{"formula": "UCuAs₂", "sg": "P4/nmm", "xc": "LDA", "magnetization M [μB/atom]": 0.51, "observed": "saturation moment per atom = 0.3175 μB (single crystal, magnetisation)"}
{"formula": "1T-VTe2", "sg": "P-3m1", "case": "-0.5% uniaxial strain along [0001]", "xc": "TM", "magnetization M [μB/atom]": 0.37}